DFT results

LDA (VWN) predicts that InWO3 [Pm-3m] (started as R-3c) (remark: doubtful) has a density of states within about 0.4 eV of the Fermi level of 0.240 states/eV per atom. rigid-ion Morse (force field) predicts that tetragonal TiZrBa2O6 [#123] ((001) biaxial strain, ε = -2.4%) has an energy relative to the unstrained cell of 18.23 meV/atom and a mean in-plane stress, positive in tension of -9.315 GPa. rev-vdW-DF2 predicts that trigonal NbSi3C2Ge2 [#156] (pressure: 6 GPa) has a density of states within about 0.2 eV of the Fermi level of 0.454 states/eV per atom. GGA-PBEsol gives hexagonal GaInSc2O6 [#187] a calculated smallest direct gap of 2.598 eV. HSE06@PBE predicts that HfWO5 [I4mm] has a calculated band gap of 3.26 eV. GGA-PBEsol predicts that PbZrO3 [Amm2] (+1.6% biaxial strain in the (001) plane) has a volume of 14.7 Å³ per atom. Measurements on unstrained PbZrO3 (Amm2) find a volume of 14.36 Å³/atom (diffraction). r²SCAN+rVV10 predicts that triclinic CuH4VO4 [#2] (remark: doubtful: it includes the strain energy of another functional's geometry) has a formation energy of -1.31 eV per atom. GFN1-xTB (tight binding) gives trigonal ReMo2WS8 [#156] (+4.5% shear deformation between [1-100] and [11-20]) a calculated band gap of 0.00 eV. GGA-PBE predicts that trigonal GeSc2Sb2Te7 [#164] (remark: doubtful: it includes the strain energy of another functional's geometry) has a formation energy of -0.55 eV per atom. GGA-PBEsol gives monoclinic LuLaF6 [#10] (remark: doubtful) a mean distance to the nearest neighbour of 2.263 Å, a lattice constant b of 4.013 Å and a lattice constant c of 6.964 Å. PET-MAD-S 1.6 (machine-learned potential) predicts that hexagonal ZnTi4GeC2 [#187] ((10-10) biaxial strain, ε = +1%) has a volume of 13.6 Å³ per atom. rigid-ion Morse (force field) gives MgSiO3 [R3c] (-2.4% uniaxial strain along [1-100]) a volume of 8.8 Å³ per atom. Experimentally, unstrained MgSiO3 (Pbca) has a volume of 10.42 Å³/atom (diffraction). MACE-MPA-0 (machine-learned potential) predicts that tetragonal Ni3Zn3FeGe [#99] has an elastic constant C44 of 52.06 GPa. rVV10 gives orthorhombic ordered RuCl1.5Br1.5 [#38] ((001) biaxial strain, ε = +0.8%) a lattice constant a of 5.859 Å, a lattice constant b of 10.89 Å, a lattice constant c of 6.226 Å, a density of 4.581 g/cm³, a mean distance to the nearest neighbour of 2.454 Å and a shortest distance from Ru to its first shell of neighbours of 2.412 Å. GFN1-xTB (tight binding) gives tetragonal ordered Ga0.8Al0.2N [#119] ((100) biaxial strain, ε = +0.75%) an energy relative to the unstrained cell of 0.891 meV/atom and a mean in-plane stress, positive in tension of 1.470 GPa. HSE predicts that an isolated sheet of SnHg2Br6 has an electron affinity of 4.63 eV. GGA-PBEsol gives trigonal Al2ScN3 [#156] (remark: without LO-TO splitting) a highest zone-center phonon frequency of 765 cm⁻¹. r²SCAN predicts that K2Na2H4SeS3 [Cm] (+2.25% shear strain between [100] and [010]) has a hole mass (harmonic mean over directions) of 0.959 m_e, an energy relative to the unstrained cell of 0.474 meV/atom and a shear stress of 0.321 GPa. GW (G0W0 from PBE) gives cubic ordered Al0.75In0.25N [#215] a calculated band gap of 3.65 eV. GGA-PBEsol predicts that PbAs2O6 [P-31m] (at 10 GPa) has a volume of 11.8 Å³ per atom. GGA-PBE predicts that orthorhombic NiPtGe2 [#26] (biaxially strained by +3.6% in the (001) plane, cell otherwise fixed) has a calculated band gap of 0.00 eV. HSE06@PBE gives rhombohedral AlGa2InO6 [#146] a calculated smallest direct gap of 4.098 eV. PET-OMat-S (machine-learned potential) gives cubic perovskite CaCsF3 [#221] a lowest optical phonon at the zone centre (negative if imaginary) of 86.18 cm⁻¹. MEAM (force field) predicts that tetragonal Ni7FeCo6 [#123] (remark: without LO-TO splitting) has a highest zone-center phonon frequency of 300 cm⁻¹. GGA-PBEsol predicts that orthorhombic ordered InP0.25Sb0.75 [#25] has a shear modulus (Hill average) of 22.72 GPa, a Young's modulus (Hill average) of 58.72 GPa, a Poisson's ratio (Hill average) of 0.292, a Vickers hardness (empirical estimate) of 3.431 GPa, a longitudinal speed of sound in a polycrystal of 3.740 km/s and a transverse speed of sound in a polycrystal of 2.027 km/s. GGA-PBEsol predicts that Th3Si2 [P4/mbm] (-1% biaxial strain in the (100) plane) has a density of states within about 0.2 eV of the Fermi level of 0.781 states/eV per atom, an energy relative to the unstrained cell of 2.751 meV/atom and a mean in-plane stress, positive in tension of -1.897 GPa. r²SCAN predicts that tetragonal ordered Cs0.25Rb0.75Au [#123] (P4/mmm atomic arrangement with 33% mixed pairs) has a calculated band gap of 0.59 eV. PET-MAD-S 1.6 (machine-learned potential) gives tetragonal Ru5Nb2Ta2Ti [#123] ((001) biaxial strain, ε = +3%) a volume of 15.9 Å³ per atom. PBE+D3 gives trigonal ordered GaSe0.875S0.125 [#156] (biaxially strained by -3.6% in the (0001) plane, cell otherwise fixed) a hole mass (harmonic mean over directions) of 0.295 m_e. SevenNet-0 (machine-learned potential) predicts that cubic perovskite PbCsI3 has a formation energy of -1.14 eV per atom. Experiment gives PbCsI3 (Pnma) a formation enthalpy of -538.9 kJ/mol (solution calorimetry in DMSO). GGA-PBEsol predicts that tetragonal Cs3RbBrICl2 [#123] has a formation energy of -1.85 eV per atom. r²SCAN predicts that monoclinic Nb3TaAs2P2 [#8] ((001) biaxial strain, ε = -2%) has a lattice constant a of 11.85 Å, a lattice constant b of 3.309 Å, a lattice constant c of 6.934 Å, a density of 8.540 g/cm³, a mean distance to the nearest neighbour of 2.535 Å and a shortest distance from Ta to its first shell of neighbours of 2.499 Å.